Calculated properties

| compound | symmetry | system | expt. | theory | remark | result |
|---|---|---|---|---|---|---|
| CsMnP | P4/nmm, No. 129 | - | ordered moment = 3.55 μB (for Mn, at 5 K, by neutron diffraction, on a powder) | GGA-PBEsol | - | DOS near E_F (about ±0.2 eV) 0.869 states/eV per atom; spin polarization near the Fermi level -51.82 %; maximum spin magnetic moment on a single atom 1.634 μB |
| Fe2SeTe | P-6m2, No. 187 | (11-20)-oriented surface, 5.8 Å thin film | - | GGA-PBEsol | - | DOS near E_F (about ±0.2 eV) 0.970 states/eV per atom; spin polarization near the Fermi level -45.34 %; maximum spin magnetic moment on a single atom 1.621 μB |
| Cu3Al | P2_1/m, No. 11 | (010)-oriented surface, 6.7 Å thin film | - | GGA-PBEsol | doubtful | DOS near E_F (about ±0.2 eV) 0.332 states/eV per atom |
| CoRhAl4 | R-3m | (11-20) surface, 4.1 Å film | - | GGA-PBE | - | DOS near E_F (about ±0.2 eV) 0.730 states/eV per atom |
| PdNiGe | P4/nmm, No. 129 | (001)-oriented surface, 12.4 Å thin film | - | GGA-PBE | - | DOS near E_F (about ±0.2 eV) 0.200 states/eV per atom |
| Cu2HfP2 | P-3m1, No. 164 | (0001)-oriented surface, 18.2 Å thin film | - | GGA-PBE | - | DOS near E_F (about ±0.2 eV) 0.146 states/eV per atom |
| TiVCN | P4/mmm, No. 123 | (110)-oriented surface, 10.4 Å thin film | - | r²SCAN | - | DOS near E_F (about ±0.2 eV) 0.582 states/eV per atom |
| InBAs2 | R3m | - | - | revPBE+D3(BJ) | - | DOS near E_F (about ±0.2 eV) 0.119 states/eV per atom |
| PdCoOSe | R3m, No. 160 | - | - | GGA-PBE | - | DOS near E_F (about ±0.2 eV) 0.692 states/eV per atom; ⟨v_F⟩ 1.916 10⁵ m/s |
| Y2Sc2Si3 | P-6m2, No. 187 | (11-20)-oriented surface, 9.4 Å thin film | - | GGA-PBE | - | DOS near E_F (about ±0.2 eV) 0.748 states/eV per atom |
| Mo3CrN4 | P-6m2, No. 187 | (11-20)-oriented surface, 4.2 Å thin film | - | DFT-LDA | doubtful | DOS near E_F (about ±0.2 eV) 0.480 states/eV per atom |
| NbW3 | Cmmm | (010) surface, 9.0 Å film | - | GGA-PBE | doubtful | DOS near E_F (about ±0.2 eV) 0.671 states/eV per atom |